Computed values

Compound & Space group & System & Functional & Remark & Result & expt. \\
\hline
Co5Pd & P-3m1 & (10-10) surface, 8.8 Å film & r²SCAN & - & magnetization M 1.62 μB/atom & - \\
La$_5$Ru$_3$Ga$_2$ & I2$_1$3, #199 & Sn substituting for Ga ($\mathrm{Sn_{Ga}}$), 1 in 8 & HSE06 & - & calculated highest occupied to lowest unoccupied eigenvalue gap 0.000 eV & - \\
Zr$_4$FeNiAs$_2$ & Pm, #6 & - & HSE06 & - & calculated bandgap 0.00 eV & - \\
Zr2NbAu & P4/mmm & (110) surface, 4.8 Å film & SCAN+rVV10 & doubtful: it includes the strain energy of another functional's geometry & E$_{surf}$ 1.87 J m-2 & - \\
ferroelectric lithium metatantalate & - & - & evGW0@r²SCAN & - & calculated max. energy gap near E$_F$ 5.865 eV; calculated highest occupied to lowest unoccupied eigenvalue gap 5.865 eV & band gap = 4.71 eV (UV absorption edge) \\
YSbS$_3$(010) surface & P2$_1$/m, #11 & 12.2 Å film & PBEsol & - & calculated direct band gap 1.323 eV & - \\
ScHfRuNi & F$\bar{4}$3m, #216 & Au substituting for Ru ($\mathrm{Au_{Ru}}$), 1 in 8 & r²SCAN & - & ΔE$_{sub}$ 0.57 eV & - \\
BaTiO3 & Amm2 & Ir substituting for Ti, 1 in 6 & LDA & - & calculated max. energy gap near E$_F$ 1.238 eV; calculated highest occupied to lowest unoccupied eigenvalue gap 0.000 eV & undoped BaTiO3 (tetragonal, P4mm): band gap = 3.3 eV \\
Pt$_7$Ag$_2$(0001) surface & P$\bar{3}$1m, #162 & 20.7 Å film & r²SCAN+SOC & - & density of electronic states g(E) within roughly 0.2 eV on either side of the Fermi level 1.021 states/eV per atom & - \\
Ca2Cu7Al3 & P2/m & neutral Ca vacancy, 24-atom cell & r²SCAN & - & mean radial shift ⟨Δr⟩ of the defect's first neighbours (negative if inward) -0.029 Å; displacement d$_{max}$ of the most displaced host atom 0.260 Å & - \\
Y$_3$NiAl$_3$Ge$_2$ & P$\bar{6}$2m, #189 & - & PBEsol & - & enthalpy of formation -0.80 eV per atom & - \\
Li2MgZnN2 & R3m & - & r²SCAN & - & conduction-band effective mass 0.22 mₑ & - \\
ScNiGa4 & P21/m & Pb substituting for Ga (2-fold site), 1 in 16 & r²SCAN & - & ΔE$_{sub}$ 1.23 eV & - \\
Ta$_2$W & P$\bar{3}$m1, #164 & - & HSE06 & - & density of electronic states g(E) within roughly 0.2 eV on either side of the Fermi level 0.755 states/eV per atom; Fermi velocity averaged over the Fermi surface 5.217 10⁵ m/s & - \\
Sc2RhZn & P4/mmm & (110) surface, 9.1 Å film & rMS-RPBEl & - & density of electronic states g(E) within roughly 0.2 eV on either side of the Fermi level 0.752 states/eV per atom & - \\
Co$_4$PtNi(110) surface & Pmm2, #25 & 8.2 Å film & LDA & - & magnetization M 1.29 μB/atom & - \\
LaSc$_2$BiO$_6$ & Pmm2, #25 & Sb substituting for Bi ($\mathrm{Sb_{Bi}}$), 1 in 4 & HISS & - & calculated max. energy gap near E$_F$ 4.901 eV; calculated highest occupied to lowest unoccupied eigenvalue gap 4.901 eV & - \\
GdNi$_4$As$_2$(100) surface & P4$_2$/mnm, #136 & 7.2 Å film & SevenNet-l3i5 (machine-learned potential) & - & E$_{surf}$ 1.28 J m-2 & - \\
In$_7$AlSb$_8$ & P1, #1 & neutral Sb monovacancy ($\mathrm{V_{Sb}}$) (site 3 of 8), 32-atom cell & optPBE-vdW & - & calculated highest occupied to lowest unoccupied eigenvalue gap 0.000 eV & - \\
Fe$_2$Pt$_4$Ni$_3$ & C2/m, #12 & - & PBEsol & - & bulk modulus 242 GPa & - \\
Ti$_2$GeO$_6$(010) surface & C2/c, #15 & 12.3 Å film & LDA & doubtful: it includes the strain energy of another functional's geometry & E$_{surf}$ 1.61 J m-2 & - \\
In$_4$GaAs$_5$ & Cm, #8 & neutral In monovacancy ($\mathrm{V_{In}}$) (site 4 of 4), 30-atom cell & PBEsol & - & calculated highest occupied to lowest unoccupied eigenvalue gap 0.000 eV & - \\
Cu$_2$Zn$_3$ & Fdd2, #43 & - & r²SCAN & - & unit-cell parameter a 8.717 Å; unit-cell parameter b 12.37 Å; cell parameter along the c axis 4.745 Å; volumetric mass density 8.393 g/cc; mean NN distance 2.503 Å; minimum interatomic distance 2.495 Å & - \\
AgCu2PSe4 & I-42m & (100) surface, 14.3 Å film & N12-SX & - & conduction band minimum below the vacuum level 4.00 eV & - \\